DFT results

## K5Ba3Bi4Hf4O24 (P-43m, No. 215)
LDA results
formation energy: -2.47 eV/atom

## Ca3V17O20 (R-3m, No. 166)
r2SCAN+U results
maximum local moment m_max: 2.23 μ_B
magnetisation μ0M: 0.00 T
E(lowest non-FM order) − E(FM): -270 meV per magnetic atom

## Hf2Ru5Ga2 (P3m1)
r²SCAN results
remark: the magnetic order is undecided
maximum local moment m_max: 0.58 μ_B
magnetisation μ0M: 0.00 T
magnitude of the spin polarization at the Fermi level: 0.00 %
E(lowest non-FM order) − E(FM): -1 meV per magnetic atom

## Nd3Cu4Ge4 (Immm, No. 71)
r²SCAN results
remark: 4f moments left out
total magnetic moment per atom: 0.00 μB per atom

## BaPtSb (P63/mmc, No. 194)
r²SCAN results
V/N: 29.9 Å³/atom

## Li3Mg2Zn7In3Se2S13 (P1, No. 1)
r2SCAN+rVV10 results
density ρ: 3.74 g/cm³
atomization energy per atom: 3.53 eV/atom

## GdYAl2O6 (Pmn21, No. 31)
r²SCAN results
remark: the magnetic order is undecided
maximum local moment m_max: 6.86 μ_B
magnetisation μ0M: 0.79 T
E(lowest non-FM order) − E(FM): 0.0 meV per magnetic atom

## zinc carbodiimide (ZnCN2) (I-42d, No. 122)
r²SCAN results
calculated band gap: 3.87 eV
measured: band gap 4.32 eV (indirect gap)

## Sr2CaHgMo4O16 (P-4), interstitial H
the study of a defect in HSE06 (with r2SCAN+rVV10's lattice and size correction) results
H⁺ interstitial formation energy at the valence band edge with respect to gas-phase H2 (HSE06 hybrid functional): -2.21 eV

## radium carbonate (RaCO3) (P21/m, No. 11)
HSE06 results
calculated smallest direct band-gap energy Eg,dir: 6.31 eV

## Ba5SrMg2Si4O16 (P3m1, No. 156)
r²SCAN results
electronic dielectric permittivity εel (r2SCAN meta-GGA): 3.25

## Rh3Pd2Be3 (P4/mmm), (001) surface
RPBE results
remark: relaxed again to a volume 9% larger than its try's
nitrogen adsorption energy calculated with the RPBE functional: -0.46 eV
oxygen adsorption energy calculated with the RPBE functional: 0.54 eV
RPBE adsorption energy difference E_ads(N) − E_ads(O): -1.00 eV

## K2AlAsS (Pbam, No. 55)
HSE06+D3 results
V/N: 26.6 Å³/atom

## Ti2V5W5Cd6 (Pmm2)
r²SCAN results
total magnetic moment per atom: 0.00 μB per atom

## Gd2Ni2O7 (Fd-3m)
HSE06 results
calculated band gap: 1.65 eV

## cesium metatantalate (CsTaO3) (Fd-3m, No. 227)
r2SCAN+rVV10 results
compression modulus: 153 GPa

## CuAlBPN4 (I-4, No. 82)
DD-r2SCANH with spin-orbit coupling results
calculated band gap: 4.03 eV

## Ca5V2O10 (P21/c, No. 14), (100) face
r2SCAN+U results
surface formation energy: 0.69 J/m²

## Zr30Ag5In12Ga (I422, No. 97)
r²SCAN results
compression modulus: 104 GPa

## CsLiNi12Sb2O18 (C2/m, No. 12)
r2SCAN+U results
compression modulus: 94 GPa

## Sc6Ga2N (Fm-3m, No. 225)
r²SCAN results
remark: the magnetic order is undecided
total magnetic moment per atom: 0.12 μB per atom

## YPdSb (P63mc, No. 186)
HSE06 results
calculated band gap: 0.00 eV

## GaVF5 (C2/c, No. 15)
r2SCAN+U results
density ρ: 4.17 g/cm³
energy above the lowest-energy combination of other phases: 43 meV atom⁻¹

## Zn4Be16Se19 (I-4, No. 82), neutral zinc vacancy
r2SCAN+rVV10 results
ΔM_tot per vacancy: 1.91 μ_B

## AgMg8Cd7Te16 (P1, No. 1), (210) face
r²SCAN results
surface formation energy: 0.29 J/m²

## YCoGa (Pnma, No. 62), (101) face
RPBE results
remark: on (101), next to Co and Y
activation barrier Ea for dissociating gaseous N2 on the surface, calculated with the RPBE functional: 0.07 eV
RPBE activation energy for N2* dissociation: 1.16 eV
transition-state energy ETS for dissociative adsorption of N2 with the RPBE functional: 0.07 eV
final-state energy EFS for N2 dissociation (adjacent fragments, RPBE): -1.23 eV

## BiTi(PO4)3 (R-3, No. 148)
r2SCAN+U+rVV10 results
calculated band gap: 1.99 eV

## Bi2SF4 (Cmc21, No. 36)
HSE06 results
calculated band gap: 2.90 eV

## Sc4GeP3 (Pm-3m, No. 221), (100) face
the study of adsorption in HSE06 (starting from r2SCAN's structures) results
Ead of H using HSE06: -0.51 eV

## ScZr2C2O2 (R-3m, No. 166)
r²SCAN results
total magnetic moment per atom: 0.00 μB per atom

## HfTa3C3Bi2 (P3m1)
r2SCAN+rVV10 results
V/N: 16.4 Å³/atom

## Ni5Pt3O12 (P1, No. 1), (100) face
r²SCAN results
H2O adsorption energy (r2SCAN): -1.18 eV
NH3 adsorption energy (r2SCAN): -1.89 eV
E_ads(H2O) − E_ads(NH3) (r2SCAN): 0.71 eV